WZ aluminum arsenide / r2SCAN+D3(BJ) / bulk modulus: 79 GPa; vs experiment: AlAs (F-43m): bulk modulus 74 GPa (X-ray diffraction in a diamond anvil cell)
CoNiCu2 (P4mm) / PET-OMat-S (machine-learned potential) / bulk modulus: 166 GPa
PdNi3Ge2Si2 (Pm) / PET-OMat-S (machine-learned potential) / bulk modulus: 142 GPa
hexagonal diamond silicon (P63/mmc) / GFN1-xTB (tight binding) / bulk modulus: 83 GPa; vs experiment: Si (diamond, Fd-3m): bulk modulus 99 GPa
bismuth antimonide (P63/mmc) / PET-OMAD-S (machine-learned potential) / bulk modulus: 48 GPa
TaCu (C2/m) / ADP (force field) (remark: doubtful: it relaxed to a cell whose proportions differ from the given one's by over 8%) / bulk modulus: 209 GPa
Nb (Im-3m) / GGA-PBE / bulk modulus: 171 GPa; vs experiment: bulk modulus 170.2 GPa (298 K, isothermal)
chalcopyrite AgAlSe2 (I-42d) / PET-OMAD-S (machine-learned potential) / bulk modulus: 59 GPa